Calculated properties

Q: What does rigid-ion Morse (force field) give for monoclinic GeO4Zr (P2_1) (remark: doubtful: it relaxed to a cell whose proportions differ from the given one's by over 8%)?
A: The average volume per atom is 11.0 Å3/atom.
As measured, GeO4Zr (I41/a) has a volume of 10.41 Å³/atom (diffraction).

Q: What does PET-OMat-S (machine-learned potential) give for trigonal As3Ga2In (P3m1)?
A: The average volume per atom is 25.8 Å3/atom.

Task: estimate the PBEsol result for ilmenite CdO3Ti.
Answer: average volume per atom 11.8 Å3/atom
In the lab, it shows a volume of 11.85 Å³/atom (diffraction).

Q: What does PBEsol give for orthorhombic NiPtSi2Ti2 (Pmn2_1)?
A: The average volume per atom is 13.7 Å3/atom.

Q: What does PBE+D3(BJ) give for WVS4 (P-6m2) (-3% biaxial strain in the (10-10) plane)?
A: The average volume per atom is 16.1 Å3/atom.

Q: What does r2SCAN+rVV10 give for 2H-Se2W (P6_3/mmc) (under biaxial strain of +3% in the (0001) plane)?
A: The average volume per atom is 21.6 Å3/atom.
Experiment gives unstrained Se2W (P63/mmc) a volume of 20.26 Å³/atom (diffraction).

Q: What does PBE give for hexagonal O2Sn (P6_422)?
A: The average volume per atom is 23.3 Å3/atom.
Measurements on O2Sn (P42/mnm) find a volume of 11.92 Å³/atom (diffraction).

Q: What does PBEsol give for monoclinic GaLiO8W2 (P2/c)?
A: The average volume per atom is 10.7 Å3/atom.

Task: estimate the rigid-ion Morse (force field) result for orthorhombic O4TiZr (Pmn2_1) (under biaxial strain of +1.6% in the (010) plane).
Answer: average volume per atom 19.6 Å3/atom

Task: estimate the PET-OMat-S (machine-learned potential) result for Pb2MoO5 (C2/m) (+2% uniaxial strain along [010]).
Answer: average volume per atom 18.6 Å3/atom
As measured, unstrained Pb2MoO5 (C2/m) has a volume of 17.19 Å³/atom (293 K, diffraction).

Task: estimate the PBEsol result for Pb4Cd4S7Se (Cm) (-1.2% uniaxial strain along [001]).
Answer: average volume per atom 28.1 Å3/atom

Q: What does PET-OMAD-S (machine-learned potential) give for trigonal CdSe6Zn5 (P3m1)?
A: The average volume per atom is 23.3 Å3/atom.